Computed values

Rb4GeP4Se12 (space group Pca21, #29) | DFT (r2SCAN) | a 14.501 Å | lattice constant b 7.458 Å | c 24.570 Å; vs expt.: a = 14.188, b = 7.357, c = 24.291 Å (293 K, diffraction, on the paper's own axes)
CuF (space group F-43m) | optB88-vdW | a 4.842 Å
Li2WO6Te (space group P21/c, #14) | RPBE | a 5.506 Å | lattice constant b 13.611 Å | c 8.743 Å | lattice angle β 124.45 °
rutile germanium oxide | PBE0 | a 4.407 Å | c 2.863 Å; vs expt.: a = 4.39, c = 2.86 Å (rutile)
Cs4GeP4Se12 (space group Pca21, #29) | BEEF-vdW | a 15.118 Å | lattice constant b 7.931 Å | c 25.534 Å; vs expt.: a = 14.327, b = 7.62, c = 24.63 Å (293 K, diffraction, on the paper's own axes)
skutterudite cobalt triarsenide | optB86b-vdW | a 8.216 Å; vs expt.: a = 8.206 Å (skutterudite, 298 K)
Ni2ZrSn (space group Fm-3m) | HSEsol | a 6.198 Å; vs expt.: a = 6.276 Å (diffraction)
chromium(III) sulphate (Cr2(SO4)3) (space group R-3, #148) | r2SCAN+rVV10 | a 8.077 Å | c 21.991 Å; vs expt.: a = 8.124, c = 21.944 Å (diffraction)